{"formula": "PbTiO3 (lead titanate)", "sg": "#38", "xc": "GW (G₀W₀@PBE)", "calculated electronic band gap [eV]": 3.61}
{"formula": "monoclinic Nb6C5", "sg": "#12", "case": "[100] axis strained uniaxially by +1.2%", "xc": "GGA-PBE", "calculated electronic band gap [eV]": 0.00, "measured": "unstrained Nb6C5 (phase not stated): band gap = 0 eV (a metal, no gap)"}
{"formula": "hexagonal molybdenum phosphide", "case": "[0001] axis strained by -2.4%, remaining dimensions unchanged", "xc": "RPBE+SOC", "calculated electronic band gap [eV]": 0.00, "measured": "unstrained MoP (P-6m2): band gap = 0 eV (a metal, no gap)"}
{"formula": "Ga2STe2", "case": "2D sheet, keeping the Sb2STe2 lattice", "xc": "GGA-PBEsol", "calculated electronic band gap [eV]": 0.00}
{"formula": "Sb4GaVO10", "sg": "#8", "xc": "GGA-PBE", "calculated electronic band gap [eV]": 2.14}
{"formula": "HfSn3O8", "sg": "#12", "case": "+2.4% biaxial strain parallel to (001), zero out-of-plane strain", "xc": "HSE06@PBE", "calculated electronic band gap [eV]": 3.16}
{"formula": "Ga2AlSbAs2", "sg": "#8", "xc": "GGA-PBEsol", "calculated electronic band gap [eV]": 0.55}
{"formula": "GaS (gallium(II) sulfide)", "case": "2D sheet", "xc": "PBE0@PBE", "calculated electronic band gap [eV]": 3.96}
{"formula": "In3Ga2AlP6", "sg": "#8", "xc": "LDA", "calculated electronic band gap [eV]": 1.04}
{"formula": "BaSrOSe", "sg": "P4/mmm", "case": "at 2 GPa", "xc": "GGA-PBEsol", "calculated electronic band gap [eV]": 1.56}
{"formula": "ordered W0.5Mo0.5Se2", "case": "2D sheet, +1.6% in-plane biaxial strain", "xc": "HSE06@PBE", "calculated electronic band gap [eV]": 1.84}
{"formula": "ordered In0.5Ga0.5Se", "case": "2D sheet, +2.4% in-plane biaxial strain", "xc": "HSE06@PBE", "calculated electronic band gap [eV]": 1.94}
{"formula": "RbSnBr3 (rubidium tin bromide)", "sg": "#221", "case": "-0.5% equibiaxial strain in (111)", "xc": "PBE0", "calculated electronic band gap [eV]": 2.11}
{"formula": "SrCu2O3", "sg": "#65", "case": "-3.6% equibiaxial strain in (010)", "xc": "r²SCAN", "calculated electronic band gap [eV]": 0.00}
{"formula": "InGa3Al2N6", "sg": "#8", "case": "+1.5% biaxial strain parallel to (001), zero out-of-plane strain", "xc": "HSE06@PBE", "calculated electronic band gap [eV]": 2.66}
{"formula": "TaPt3S6Se2", "sg": "P2/m", "xc": "r2SCAN+rVV10", "calculated electronic band gap [eV]": 0.00}